Ti3SiO8 (Cmmm) was studied in PBE0, where its calculated band gap equals 3.87 eV.

Within PBE, PdAuSn8 (C222) (-3% biaxial strain in the (100) plane) is found to have a calculated band gap of 0.00 eV.

skutterudite IrSb3 (+0.8% uniaxial strain along [111]) was studied in PBE0@PBE (remark: doubtful: the smearing may have much effect on the result), where its calculated band gap equals 1.08 eV.

Within PBEsol, Pb2ZrTiO6 (P4mm) is found to have a calculated band gap of 1.71 eV.

rock-salt LiH (+2% uniaxial strain along [111]) was studied in GW (G0W0@PBEsol), where its calculated band gap equals 4.74 eV.

Experiment gives SiO2 (phase not stated) a band gap of 9.0 eV (indirect). Within PBE, SiO2 (P6222) is found to have a calculated band gap of 5.54 eV.

Within HSE06@PBE, AlBN2 (P3m1) (-3.6% biaxial strain in the (0001) plane) is found to have a calculated band gap of 4.95 eV.

When unstrained PbSe (Fm-3m) is measured, the band gap is 0.27 eV (powder, diffuse reflectance). clausthalite (PbSe) (+1.6% biaxial strain in the (001) plane) was studied in GW (G0W0@PBE), where its calculated band gap equals 0.84 eV.

AlNbTe4 (I222) (+4.5% shear strain between [010] and [001]) was studied in B3PW91, where its calculated band gap equals 1.43 eV.

ZrSnS3Se (P3m1) (+1.5% uniaxial strain along [1-100], other dimensions held) was studied in HSE06@PBE, where its calculated band gap equals 1.20 eV.

Pb6OTe5 (C2/m) was studied in PBE0@PBE, where its calculated band gap equals 1.54 eV.

CdSnO2 (P4mm) was studied in HSE06@PBE, where its calculated band gap equals 0.99 eV.

TiWMo2Si8 (I-4m2) was studied in AM05, where its calculated band gap equals 0.00 eV.

Within HSE06, In2Ga2Se3Te (P3m1) (+1.5% biaxial strain in the (0001) plane) (remark: doubtful: the step to a band edge, which was taken from another method's bands, may not hold here) is found to have a calculated band gap of 0.42 eV.

Within r2SCAN+rVV10, Cd3SeTe2 (P-3m1) (at 1.5 GPa) is found to have a calculated band gap of 0.00 eV.

A sheet of MoSSe was studied in HSEsol, where its calculated band gap equals 2.26 eV.

Measurements on ZnO (hexagonal, P63mc) find a band gap of 3.3 eV. body-centered tetragonal ZnO was studied in HSE06+D3(BJ), where its calculated band gap equals 2.51 eV.

GaBNAs (R3m) was studied in PBE, where its calculated band gap equals 0.00 eV.

Within LDA, Sc2S2Se (P-3m1) is found to have a calculated band gap of 1.04 eV.

Within rev-vdW-DF2, a sheet of WSeTe (+2% biaxial strain in its plane) is found to have a calculated band gap of 1.10 eV.

Within PBE, Fe2Co2PdNi3 (Pmm2) (+4.5% shear strain between [100] and [010]) is found to have a calculated band gap of 0.00 eV.

Na2TiO3 (C2/c) (+0.5% uniaxial strain along [001]) was studied in r2SCAN, where its calculated band gap equals 3.79 eV.

Within LDA, SnPb3S4 (Cmmm) (at 2 GPa) is found to have a calculated band gap of 0.00 eV.

Within PBEsol, ScZrPd4 (F-43m) is found to have a calculated band gap of 0.00 eV.